Calculated properties

compound	space group	system	functional	result	measured
tetragonal Heusler Rh2FeSb	-	-	r²SCAN	ΔHf -0.26 eV per atom	-
Ga2Se3	Pnma	-	rev-vdW-DF2	V/N 26.6 Å³ per atom	Ga2Se3 (Cc): volume 24.56 Å³/atom (diffraction)
SrZn2AgGa intermetallic	No. 107	-	r²SCAN	ρλ along the c-axis 15.76 10⁻¹⁶ Ω m²	-
Mg3Zn2Se5	I-4m2	+3% uniaxial strain along [110]	LDA+U	energy relative to the unstrained structure 2.282 meV atom⁻¹; axial stress under uniaxial loading (tensile positive) 1.114 GPa	-